Formula; Symmetry; Case; Theory; Remark; Result; expt.
BaAg2SnS4; I222; (001) surface, 8.3 Å film; PBE; -; theoretical band gap 1.25 eV; bulk BaAg2SnS4 (I222): band gap = 1.77 eV (powder, UV-Vis-NIR diffuse reflectance)
ThRu2Ge2; I4/mmm, tetragonal; substitutional Bi impurity at the Ge site, 1/10 substitution; PBEsol; -; average DOS within approximately ±0.4 eV of the Fermi level 0.493 states/eV per atom; -
GaAlNP; R3m; (11-20) surface, 7.1 Å film; PBE+D3(BJ); -; theoretical smallest direct gap 0.999 eV; -
sinoite (disilicon dinitride oxide); -; -; HSE06@PBE; -; "theoretical largest gap near E_F 6.504 eV; theoretical HOMO-LUMO gap 6.504 eV"; -
Mg2ZnO3; Immm; (001) surface, 9.1 Å film; PBEsol0; -; IP 5.73 eV; -
Si2COS; Cc; neutral C vacancy, 30-atom cell; PBEsol; -; "mean radial displacement of the defect's first coordination shell (positive outward) -0.144 Å; maximum host-atom displacement Δr_max 0.613 Å"; -
Mg5ZnS6; C2/m, monoclinic; neutral Mg-on-S antisite defect (next to 6 Mg), cell size N_atoms = 24; LDA; doubtful; cell spin magnetic moment 0.054 Bohr magnetons; -
SiGe3; P-4m2, tetragonal; neutral Cu interstitial, supercell of 32 atoms, under silicon-rich conditions; r2SCAN+rVV10; doubtful: it includes the strain energy of another functional's geometry; E_form 2.06 eV; -